First-principles data

According to r²SCAN, cubic Ni(001) (Fm3̄m, no. 225) (15.8 Å film) has a DOS at the Fermi level of 1.193 states/eV per atom, a DOS spin polarization near EF of -77.48 % and a max. atomic spin moment ms of 0.864 μ_B.
According to PW91, rhombohedral BrHg₂P (R3m, no. 160) has an average DOS within approximately ±0.2 eV of the Fermi level of 0.124 states/eV per atom.
At the PBE level, the (0001) surface of beta-Si3N4 (P63/m) (7.3 Å film) shows a CBM depth below vacuum of 3.95 eV. As measured, Si3N4 (amorphous) has an electron affinity of 2 eV.
At the PBEsol level, the (11-20) surface of MgCd3SSe3 (R3m) (6.4 Å film) shows a CBM depth below vacuum of 4.00 eV.
At the LDA level, SnPtSe4 (P21/m) (remark: doubtful: the gap is so narrow that the bands may be crossed or inverted) shows a theoretical minimum direct energy gap of 0.224 eV.
According to PBEsol, orthorhombic Ge₃Pt₄SiTi₄ (Amm2, no. 38) has an a-axis length of 4.172 Å, a lattice constant b of 8.347 Å and a cell parameter along the c axis of 11.80 Å.
According to PBE+D4, monoclinic BrClCs₂O₆(010) (Cm, no. 8) (6.4 Å film) has an ionization energy of 6.41 eV.
According to LDA, rhombohedral CrSiTe₃ (R3̄, no. 148) has a max. atomic spin moment ms of 2.842 μ_B. As measured, CrSiTe3 (R-3) has an ordered moment of 2.86 μB (layered rhombohedral, single crystal, for Cr, 2 K, dc magnetization).
According to PBE, tetragonal CN₃NbTaW₂ (P4mm, no. 99) (remark: doubtful: it includes the strain energy of another functional's geometry) has an alloy formation enthalpy from the P4mm parent compounds TaNb₃CN₃ and TaW₃CN₃ of -0.124 meV per atom.
According to LDA, trigonal FeLiSSe (P3m1, no. 156) has an a-axis length of 3.504 Å, a cell parameter along the c axis of 6.422 Å, a density of 4.227 g cm⁻³, a mean nearest-neighbour distance of 2.184 Å and a mean Se–neighbor distance (4 nearest neighbors) of 2.383 Å.
According to rev-vdW-DF2, Ni3Cl5Br (Cm) has an a-axis length of 15.27 Å, a lattice constant b of 3.484 Å, a cell parameter along the c axis of 7.021 Å, a density of 3.970 g cm⁻³, a mean nearest-neighbour distance of 2.397 Å and a β (conventional cell) of 104.0 deg.
At the PBEsol level, the (100) surface of SiGe (Imm2) (7.9 Å film, hydrogen-capped) shows a theoretical band gap of 1.11 eV. Experiment gives Si0.5Ge0.5 (alloy, amorphous) an optical gap of 1.45 eV (film, hydrogenated a-Si,Ge:H, about 50 at.% Ge, glow discharge, Tauc plot).
According to LDA, a neutral Pb vacancy in HPbOBr (Pnma) (32-atom cell) has a theoretical width of the largest electronic gap close to EF of 2.723 eV and a theoretical energy separation between the highest filled and lowest empty states of 0.382 eV.
According to AM05, orthorhombic Ge₃Mn₂NiPd₃ (Amm2, no. 38) has an average DOS within approximately ±0.4 eV of the Fermi level of 0.566 states/eV per atom, a DOS spin polarization near EF of -43.28 % and a max. atomic spin moment ms of 3.291 μ_B.
According to PBE, C54 Si₂Ti(001) (Fddd, no. 70) (8.6 Å film) has an average DOS within approximately ±0.2 eV of the Fermi level of 0.807 states/eV per atom.
At the LDA level, tetragonal SbSn(100) (P4/mmm, no. 123) (15.5 Å film) (remark: doubtful: it includes the strain energy of another functional's geometry) shows a surface formation energy of 0.50 J/m^2.